[r2SCAN] Ti3RuRh2 (P4/mmm): density = 8.506 g/cm^3, average distance from each atom to its closest neighbor = 2.661 Å, cell parameter a = 3.107 Å, unit-cell edge length c = 9.112 Å, Ru-site bond length averaged over the 8 nearest neighbours = 2.659 Å
[LDA] DyCu2Pb (Fm-3m): net magnetic moment μ = 1.26 Bohr magnetons per atom
[PBEsol] In3Ga2SbAs4 (Cm): mean atomic volume = 27.0 Å^3/atom
[HSE06] AgAuCdSiS4 (I-4): mean atomic volume = 22.2 Å^3/atom
[r2SCAN] RuSi2 (P4/mmm): mean atomic volume = 14.3 Å^3/atom
[MS-PBEl] NbNi4Al (F-43m): average DOS within approximately ±0.2 eV of the Fermi level = 0.929 states/eV per atom
[PBEsol] Fe4Pt6CoNi (P4/mmm), under 2 GPa pressure: cell parameter a = 2.671 Å, unit-cell edge length c = 44.16 Å, density = 15.93 g/cm^3, average distance from each atom to its closest neighbor = 2.631 Å, smallest first-neighbour distance of nickel = 2.620 Å, maximum distance from Ni to its first-shell neighbors = 2.671 Å
[HSE06] BaLaFe4O7 (I-4): net magnetic moment μ = 1.31 Bohr magnetons per atom
[r2SCAN] Rb2PbHfSe4 (P-1), P-1 ordering: formation energy = -1.35 eV atom⁻¹
[SCAN+rVV10] In5SbS9 (P31m): calculated direct band gap = 1.759 eV
[DD-PBE0] ordered Sr0.25Ca0.75S (Cmmm): calculated direct band gap = 3.750 eV
[evGW@r2SCAN] Mg3BN3 (P4/mmm): calculated direct band gap = 2.330 eV
[PET-MAD-S 1.6 (machine-learned potential)] Zr3O (P6322), +3% (11-20) biaxial strain: mean atomic volume = 18.6 Å^3/atom [measured: unstrained Zr3O (R-3c): volume 17.83 Å³/atom (diffraction)]
[LDA (VWN)] MgSe2 (P-3m1) (remark: doubtful): average DOS within approximately ±0.2 eV of the Fermi level = 0.678 states/eV per atom
[PBEsol] WO3 (P4/nmm), sheared by +2.25% between the [100] and [001] axes (remark: doubtful): hole eff. mass (directional harmonic avg.) = 1.650 m_0
[PBEsol] M-Nb2O5 (I4/mmm), uniaxial [110] strain of -1%: lowest Γ-point phonon frequency excluding acoustic modes (imaginary reported as negative) = -84.35 1/cm
[PBEsol] cubic NaTaO3: G_Hill = 116.6 GPa, modulus of elasticity (Hill average) = 294.6 GPa, elastic stiffness c11 = 475.1 GPa, elastic stiffness c12 = 73.69 GPa, elastic stiffness c44 = 79.74 GPa
[LDA] FeSi2 (C2/m): average DOS within approximately ±0.2 eV of the Fermi level = 0.439 states/eV per atom, relative energy E_rel (reference: Cmce structure) = 84.24 meV atom⁻¹
[PBEsol+SOC] Co3CuInBi (P3m1): average DOS within approximately ±0.2 eV of the Fermi level = 0.830 states/eV per atom, maximum site-projected spin moment = 0.541 μB, largest absolute orbital contribution to an atom's magnetic moment = 0.045 μB
[HSE06] Ni2B (P63/mmc): formation energy = -0.02 eV atom⁻¹ [measured: Ni2B (tetragonal, I4/mcm): formation enthalpy -63.8 kJ/mol, or -0.22 eV/atom (298 K)]
[PET-OMat-S (machine-learned potential)] BeZn6Se7 (R3m): mean atomic volume = 22.7 Å^3/atom
[HSE06] ZnGeO3 (R32): mean atomic volume = 9.8 Å^3/atom
[r2SCAN+D3(BJ)] C2H6Cl2SO (P21), under 6 GPa pressure: lowest Γ-point phonon frequency excluding acoustic modes (imaginary reported as negative) = 64.14 1/cm
[AK13] C2H3N (P21/c), under 1.5 GPa pressure: calculated direct band gap = 7.238 eV